Calculated properties

formula & space group & system & functional & remark & result & expt. \\
\hline
CdZnGe2O6 & R3 & - & HSE06@PBE & - & computed bandgap 3.65 eV & - \\
AlBiO$_{3}$ & R3m & uniaxial [11$\bar{2}$0] strain of +1.5% & HSE06 hybrid DFT & - & computed min. direct gap 3.995 eV & - \\
Ge$_{9}$Si$_{7}$ & P3m1 & (10$\bar{1}$0) biaxial strain, ε = +0.5% & DFT (PBE) & - & c-axis lattice parameter 26.14 Å; density ρ 3.955 g/cm³; mean nearest-neighbour (NN) spacing 2.418 Å; smallest first-neighbour distance of silicon 2.364 Å; distance from Si to its farthest first-shell neighbor 2.456 Å; strain perpendicular to the (10$\bar{1}$0) plane -0.202 % & - \\
EuGa$_{4}$ & I4/mmm & (001) biaxial strain, ε = +4.5% & DFT (PBE) & - & max. atomic spin moment m$_{s}$ 6.567 μB; strain energy E$_{s}$ 17.90 meV atom⁻¹; average in-plane stress (σ$_{xx}$ + σ$_{yy}$)/2 (tensile > 0) 2.933 GPa & - \\
Al$_{2}$CoRu & Fm$\bar{3}$m & - & DFT (PBEsol) & doubtful & density of states within about 0.2 eV of the Fermi energy 0.503 states/eV per atom & - \\
Al$_{2}$B$_{3}$N$_{6}$Sc & P$\bar{6}$m2 & at the lattice parameters of GaAl$_{2}$B$_{3}$N$_{6}$ & rVV10 & - & density of states within about 0.4 eV of the Fermi energy 0.135 states/eV per atom & - \\
Pt3Se2Te4 & C2/m & C2/m order with 50% unlike pairs & r2SCAN+D3(BJ) & - & density ρ 9.695 g/cm³; mean nearest-neighbour (NN) spacing 2.602 Å; cell parameter a 12.52 Å; lattice parameter b 3.942 Å; c-axis lattice parameter 8.763 Å; ∠(a, c) of the conventional cell 96.62 ° & - \\
Mg2Zn3O5 & Cm & - & mBJ & doubtful & hole eff. mass (directional harmonic avg.) 1.276 m_e & - \\
NbTiSi4 & C2/m & - & DFT (PBE) & - & density of states within about 0.4 eV of the Fermi energy 0.387 states/eV per atom & - \\
cubic sodium tetrathiophosphate & - & - & DFT (PBEsol) & - & cell parameter a 6.918 Å; density ρ 2.289 g/cm³; mean nearest-neighbour (NN) spacing 2.349 Å & a = 6.978 Å (powder), density 2.2 g/cm³ (cubic, approximate value) \\
Fe3Co6InAl2 & Immm & -2.4% biaxial strain in the (001) plane & DFT (PBEsol) & - & magnetization M 1.24 μB per atom & - \\
ZrCl$_{4}$ (zirconium(IV) chloride) & P2/c & under 3 GPa pressure & GW (G0W0 from PBE) & - & computed bandgap 5.33 eV & - \\
Cu$_{2}$O$_{4}$SnZn & P4mm & under 4.5 GPa pressure & r2SCAN+D3(BJ) & - & cell parameter a 3.793 Å; c-axis lattice parameter 6.973 Å; density ρ 6.209 g/cm³; mean nearest-neighbour (NN) spacing 1.964 Å; smallest first-neighbour distance of copper 1.922 Å; distance from Cu to its farthest first-shell neighbor 1.932 Å & - \\
MgO$_{3}$Zn$_{2}$ & I$\bar{4}$m2 & - & MACE-MPA-0 (machine-learned potential) & - & E$_{f}$ -1.96 eV atom⁻¹ & - \\
AsPtSr & P6$_{3}$/mmc & - & r2SCAN meta-GGA & - & computed bandgap 0.00 eV & band gap 0 eV (a metal, no gap) \\
Ge2SiN4 & R3m & +4.5% biaxial strain in the (11-20) plane & GLLB-SC & - & computed bandgap 2.65 eV & - \\